Zr5Ga2Sb (Fmmm), Ge substituting for Sb, 1 in 4 by r2SCAN meta-GGA → density of electronic states g(E) within roughly 0.4 eV on either side of the Fermi level 1.063 states/eV per atom
Pt4CoNi3Ga4 (P-1) by GGA-PBEsol → density of electronic states g(E) within roughly 0.4 eV on either side of the Fermi level 0.607 states/eV per atom, spin polarization ratio near the Fermi energy -28.04 %, Γ-point frequency of the computational cell's topmost phonon branch 242.3 cm^-1, maximum local spin moment 1.281 μ_B, excess enthalpy over a mechanical mixture of C2/m PtNiGa and C2/m PtCoGa 5.455 meV atom⁻¹
Cs2MoOCl5 (I4mm), (100) slab, 3.6 Å slab by r2SCAN+D3(BJ) → magnetic moment 0.11 μB per atom
4Hc-TaSe2, C(Se) defect (site 1 of 4), substitution level 1/24 by r2SCAN+SOC (remark: doubtful: it includes the strain energy of another functional's geometry) → substitution energy E_sub 2.60 eV
PtSbAs (P21/c) by BEEF-vdW → density of electronic states g(E) within roughly 0.4 eV on either side of the Fermi level 0.227 states/eV per atom
Ba4PdCuZn2 (P-6m2), (11-20) slab, 4.5 Å slab by HSE06 hybrid DFT → computed energy gap 0.00 eV
Hf4NbMoC6 (Amm2) by r2SCAN+SOC → density of electronic states g(E) within roughly 0.4 eV on either side of the Fermi level 0.412 states/eV per atom
NaH2S2O4 (C2), Br(S) defect (3-fold site), substitution level 1/8 by GGA-PBEsol → total spin magnetic moment of the cell 1 μ_B, maximum local spin moment 0.305 μ_B
Ca3Pt2Au (Cmmm) by AM05 → computed energy gap 0.00 eV
La3AuAl3Si2 (P31m), Al(Si)^{×} defect, supercell size: 27 atoms by r2SCAN meta-GGA → average nearest-neighbor outward relaxation at the defect site 0.027 Å, largest atomic shift in the host crystal 0.178 Å
TaMo6 (R-3), (11-20) slab, 5.9 Å slab by WC (remark: doubtful: it includes the strain energy of another functional's geometry) → surface energy 3.53 J/m^2
TiNbCSn (P-3m1), neutral Nb-on-Ti antisite, 32-atom cell, from the pure elements by OFR2 (remark: doubtful: it includes the strain energy of another functional's geometry) → ΔEf 0.59 eV
Ti5Ru6As, film, in (001) orientation,, ~13 Å thick, indexed on the ordered crystal's axes, outermost Ti replaced by Hf by GGA-PBEsol → density of electronic states g(E) within roughly 0.2 eV on either side of the Fermi level 0.583 states/eV per atom
Mg2Zn5O7 (Cm), neutral O vacancy (site 5 of 7), 28-atom cell by HSE06 hybrid DFT → computed largest energy gap near the Fermi level 2.713 eV, computed electronic gap between occupied and empty levels 2.713 eV
TiRu3Al2, film, in (010) orientation,, ~13 Å slab cut parallel to {110} of the cubic parent structure, with Ge occupying the outermost Al sites by DFT-LDA → work function Φ 4.96 eV
In8P3As5 (R3m) by r2SCAN meta-GGA → a-axis lattice constant 4.265 Å, c lattice constant 83.60 Å
Au5Cu2 (C2/c) by r2SCAN meta-GGA → volume per atom 16.0 Å3/atom
RhPd, film, in (0001) orientation,, ~9 Å slab cut parallel to the {0001} planes of the hexagonal parent structure by PBEsol+SOC → work function Φ 5.24 eV
CrFe2Rh3 (Cmmm) by r2SCAN meta-GGA (remark: doubtful: it includes the strain energy of another functional's geometry) → formation energy per atom 0.02 eV/atom
MnTiO3 (Pnma), (001) surface, 10.2 Å film by HSE06 hybrid DFT (remark: not the ground state) → electron affinity χ 3.08 eV
IrRhIn2 (Fm-3m), (110) surface, 4.5 Å film by HSE06 hybrid DFT (remark: doubtful: it includes the strain energy of another functional's geometry) → surface energy 1.43 J/m^2
chalcopyrite CdGeP2, Te(Cd) defect, substitution level 1/10 by HSE12s → computed largest energy gap near the Fermi level 1.433 eV, computed electronic gap between occupied and empty levels 1.433 eV [experiment: undoped CdGeP2 (I-42d): band gap = 1.8 eV]
HfZrSbAs (P6_3mc), Ti(Zr) defect, substitution level 1/8 by PET-MAD-S 1.6 (machine-learned potential) → substitution energy E_sub 0.69 eV
InMn2GaO6 (R3), In(Mn)^{×} defect (site 1 of 2), 40-atom supercell, elemental reference states by r2SCAN meta-GGA → ΔEf 1.45 eV
Sc3Zn2Ga (P4/mmm) by DFT-LDA → density of electronic states g(E) within roughly 0.2 eV on either side of the Fermi level 0.852 states/eV per atom
GeGaSbSe (P3m1), two-dimensional crystal, 1-layer slab by r2SCAN+D3(BJ) (remark: doubtful) → electron affinity χ 4.02 eV
Ba3Ni2O6 (I4/mmm), (101) slab, 3.8 Å slab by BEEF-vdW (remark: doubtful: it includes the strain energy of another functional's geometry) → surface energy 0.64 J/m^2
Pb4SnSe5 (Immm) by GGA-PBEsol → lowest q = 0 optical phonon frequency ν_opt (minus sign if imaginary) 16.15 cm^-1
Ca2Ir2InSn3 (Cm), (010) slab, 6.5 Å slab by HSE06 hybrid DFT → work function Φ 3.90 eV
InGa3PAs3 (R3m), (11-20) slab, 6.1 Å slab by HSE06 hybrid DFT → average nearest-neighbor distance ⟨dNN⟩ 2.440 Å, distance between the top and bottom atomic planes of the slab 4.856 Å, separation of the closest pair of atoms 2.344 Å
YBiO4 (I4_1/amd) by r2SCAN meta-GGA → formation energy per atom -2.05 eV/atom
Hf4Ta4GaSi3 (P2) by HSE06 hybrid DFT → density of electronic states g(E) within roughly 0.4 eV on either side of the Fermi level 0.396 states/eV per atom, excess enthalpy over a mechanical mixture of Ima2 HfTaGa and Ima2 HfTaSi -3.740 meV atom⁻¹